Calculated properties

Calculations on GaAlSe$_{3}$ (space group #9) with PBEsol yield a static dielectric constant of 10.9.
Calculations on RuB (ruthenium monoboride) (space group #187) (+2% (10$\bar{1}$0) biaxial strain, out-of-plane dimension fixed) with r2SCAN (remark: without LO-TO splitting) yield a highest Γ-point phonon frequency of 506 cm-1.
With PBEsol, we obtain for NaMgIrH$_{6}$ (space group #216) a hole conductivity effective mass (directional harmonic mean) of 0.897 m_0, a polycrystalline shear modulus in the Voigt-Reuss-Hill approximation of 35.80 GPa, an aggregate Young's modulus Y (VRH) of 88.74 GPa, a single-crystal elastic constant C11 of 104.4 GPa and a single-crystal elastic constant C12 of 32.85 GPa.
Calculations on YLuAl2 (space group P4/mmm) with r2SCAN yield a cell volume per atom of 22.4 Å³/atom.
With LDA, we obtain for D019 Fe$_{3}$Ga (+0.8% strain applied along the [0001] axis) a N(E) within ~0.2 eV of E$_{F}$ of 1.092 states/eV per atom, a spin polarization near the Fermi level of 14.84 %, a largest on-site spin moment of 1.759 μ_B, an E(ε) − E(0) of 0.625 meV/atom and a tension-positive uniaxial stress of 2.545 GPa. As measured, unstrained Fe3Ga (Fm-3m) has an ordered moment of 2.5 μB (for Fe).
With HSE06, we obtain for Sr$_{3}$As$_{2}$ (strontium arsenide) (space group #164) (keeping the Sr$_{3}$P$_{2}$ lattice) a theoretical min. direct gap of 1.660 eV.
With HSE06, we obtain for LiTlSSe (space group #9) an average distance between Tl and its 4 nearest neighbours of 2.596 Å.
With PBEsol, we obtain for Sc3ZnO (space group Pm-3m) a formation enthalpy of -1.48 eV/atom.
Calculations on HfCo$_{2}$Ag (space group #123) (keeping the HfCo$_{2}$Cu lattice) with HSE06 yield a magnetization M of 0.22 μ_B/atom.
Calculations on Heusler NbRu2Ga (space group Fm-3m) with PBEsol yield a cell volume per atom of 14.4 Å³/atom.
With PET-OMat-S (machine-learned potential), we obtain for MgAuPtAl (space group #216) (remark: without LO-TO splitting) a highest Γ-point phonon frequency of 280 cm-1.
Calculations on MoWSe$_{2}$Te$_{2}$ (space group #187) with rVV10+SOC yield a hole conductivity effective mass (directional harmonic mean) of 0.978 m_0.
With rev-vdW-DF2, we obtain for Sn$_{4}$PbGeSi$_{2}$ (space group #8) a theoretical electronic band gap of 0.00 eV.
Calculations on delafossite copper indium oxide (space group #166) (-0.75% strain applied along the [11$\bar{2}$0] axis) with HISS yield a theoretical electronic band gap of 2.68 eV.
Calculations on HfNb$_{2}$O$_{4}$ (space group #141) (keeping the HfV$_{2}$O$_{4}$ lattice) with PBEsol (remark: without LO-TO splitting) yield a highest Γ-point phonon frequency of 765 cm-1.
Calculations on Cd$_{2}$Zn$_{4}$SeS$_{5}$ (space group #1) (+2% strain applied along the [001] axis) with r2SCAN (remark: without LO-TO splitting) yield a highest Γ-point phonon frequency of 320 cm-1.
Calculations on YLuV$_{2}$Se$_{8}$ (space group #82) (+1.5% equibiaxial strain in (001)) with r2SCAN yield an E(ε) − E(0) of 3.315 meV/atom and a mean in-plane normal stress in the tension-positive convention of 1.417 GPa.
With PBEsol, we obtain for Ag$_{3}$PdCu$_{2}$Sn$_{2}$ (space group #38) a formation enthalpy of -0.07 eV/atom.
With MACE-MPA-0 (machine-learned potential), we obtain for cubic Ba$_{2}$BiTaO$_{6}$ a frequency of the lowest Γ-point optical mode (negative values denote imaginary frequencies) of -131.1 cm-1.
With PET-OMat-S (machine-learned potential), we obtain for Ta$_{2}$Ru$_{3}$ (space group #139) a formation enthalpy of -0.24 eV/atom.
Calculations on Ta$_{2}$MoIr (space group #123) with PBEsol yield a bulk modulus B$_{0}$ of 269 GPa.
Calculations on TiTaNbRu$_{3}$ (space group #99) with r2SCAN yield a cell parameter a of 3.067 Å, a cell parameter along the c axis of 9.792 Å, a density of 11.27 g/cm3 and an average nearest-neighbor distance ⟨d$_{NN}$⟩ of 2.668 Å.
Calculations on Ag$_{2}$Al$_{2}$S$_{3}$Te (space group #5) with r2SCAN+D4 (remark: doubtful) yield a hole conductivity effective mass (directional harmonic mean) of 1.371 m_0.
Calculations on W$_{2}$Se$_{3}$Te (space group #156) (-1.5% equibiaxial strain in (0001)) with LDA yield an E(ε) − E(0) of 6.888 meV/atom and a mean in-plane normal stress in the tension-positive convention of -3.565 GPa.